{"formula": "AlAgCd2", "sg": "F-43m", "xc": "rev-vdW-DF2", "remark": "doubtful", "mean Fermi velocity ⟨vF⟩ [10⁵ m/s]": 12.50}
{"formula": "ZnSiSb2", "sg": "P4/mmm", "case": "same cell size and shape as ZnSiBi2", "xc": "PBE+SOC", "remark": "doubtful", "mean Fermi velocity ⟨vF⟩ [10⁵ m/s]": 8.544}
{"formula": "GaCuO2", "sg": "P3m1", "case": "external pressure of 2 GPa", "xc": "DFT-PBE", "mean Fermi velocity ⟨vF⟩ [10⁵ m/s]": 1.339, "spin polarization P close to the Fermi level [%]": -26.63, "maximum local spin moment [Bohr magnetons]": 0.128}
{"formula": "ZrCu", "sg": "Pm-3m", "case": "biaxially strained by +1% in the (111) plane", "xc": "LDA+SOC", "mean Fermi velocity ⟨vF⟩ [10⁵ m/s]": 2.970}
{"formula": "Co2FeSi", "sg": "Fm-3m", "case": "under biaxial strain of +1% in the (001) plane, other dimensions fixed", "xc": "PW91", "mean Fermi velocity ⟨vF⟩ [10⁵ m/s]": 2.486, "maximum local spin moment [Bohr magnetons]": 2.670, "experiment": "unstrained Co2FeSi (L2_1 full Heusler, Fm-3m): ordered moment 2.6 μB (for Fe, 300 K, XMCD at L2)"}
{"formula": "WSe3", "sg": "Pm-3m", "xc": "DFT-PBEsol", "remark": "doubtful", "mean Fermi velocity ⟨vF⟩ [10⁵ m/s]": 5.599}
{"formula": "AlMg", "sg": "R-3m", "xc": "optB88-vdW", "remark": "doubtful", "mean Fermi velocity ⟨vF⟩ [10⁵ m/s]": 12.60}
{"formula": "HgAg2", "sg": "P6/mmm", "xc": "DFT-PBE", "remark": "doubtful", "mean Fermi velocity ⟨vF⟩ [10⁵ m/s]": 10.94}
{"formula": "CdSe", "sg": "Fm-3m", "xc": "DFT-PBE", "mean Fermi velocity ⟨vF⟩ [10⁵ m/s]": 4.127}
{"formula": "LiNi", "sg": "Pm-3m", "xc": "DFT (r2SCAN)", "remark": "doubtful", "mean Fermi velocity ⟨vF⟩ [10⁵ m/s]": 4.429}
{"formula": "NiPdPtFe", "sg": "Pmmm", "xc": "DFT-PBE", "mean Fermi velocity ⟨vF⟩ [10⁵ m/s]": 3.328, "spin polarization P close to the Fermi level [%]": -55.84, "maximum local spin moment [Bohr magnetons]": 3.260}
{"formula": "Heusler SnFeRu2", "xc": "BLYP", "mean Fermi velocity ⟨vF⟩ [10⁵ m/s]": 3.751, "maximum local spin moment [Bohr magnetons]": 3.187, "experiment": "ordered moment 3.16 μB (for Fe, 15 K, neutron powder diffraction)"}
{"formula": "CuSrOS", "sg": "Pmmm", "xc": "DFT-PBE", "mean Fermi velocity ⟨vF⟩ [10⁵ m/s]": 5.130}
{"formula": "PbSiGe2", "sg": "P3m1", "case": "+0.75% biaxial strain in the (0001) plane", "xc": "DFT (LDA)", "remark": "doubtful", "mean Fermi velocity ⟨vF⟩ [10⁵ m/s]": 4.051}
{"formula": "GaInNSb", "sg": "Pmm2", "xc": "DFT (r2SCAN)", "mean Fermi velocity ⟨vF⟩ [10⁵ m/s]": 7.673}
{"formula": "PdRh3", "sg": "Pm-3m", "xc": "DFT (r2SCAN)", "remark": "doubtful", "mean Fermi velocity ⟨vF⟩ [10⁵ m/s]": 3.252}
{"formula": "WC-type HfN", "xc": "DFT-PBEsol", "remark": "doubtful", "mean Fermi velocity ⟨vF⟩ [10⁵ m/s]": 3.241}
{"formula": "AlNiAg2", "sg": "P3m1", "case": "external pressure of 2.5 GPa", "xc": "DFT-PBEsol", "remark": "doubtful", "mean Fermi velocity ⟨vF⟩ [10⁵ m/s]": 5.517}
{"formula": "AlCuNiAg", "sg": "P4mm", "xc": "DFT-PBE", "remark": "doubtful", "mean Fermi velocity ⟨vF⟩ [10⁵ m/s]": 6.583}
{"formula": "hcp Au", "xc": "optB88-vdW", "mean Fermi velocity ⟨vF⟩ [10⁵ m/s]": 12.98, "GH [GPa]": 36.09, "Young's modulus E in the Hill approximation [GPa]": 101.0, "experiment": "Au (Fm-3m): Young's modulus 82.7 GPa (wrought); Au (fcc, Fm-3m): shear modulus 28 GPa (293 K)"}
{"formula": "full-Heusler SnCo2Ti", "xc": "LAK", "mean Fermi velocity ⟨vF⟩ [10⁵ m/s]": 4.537, "maximum local spin moment [Bohr magnetons]": 1.403, "experiment": "ordered moment 1.03 μB (for Co, Moment per Co)"}
{"formula": "L12 ZnPt3", "sg": "Pm-3m", "xc": "r2SCAN+rVV10", "remark": "doubtful", "mean Fermi velocity ⟨vF⟩ [10⁵ m/s]": 4.174}
{"formula": "MgGePBi", "sg": "R3m", "case": "uniaxial [1-100] strain of -0.8%", "xc": "DFT-PBE", "mean Fermi velocity ⟨vF⟩ [10⁵ m/s]": 7.650, "strain energy per atom [meV/atom]": 0.549}
{"formula": "VAlGe2", "sg": "R3m", "xc": "revPBE", "mean Fermi velocity ⟨vF⟩ [10⁵ m/s]": 2.278}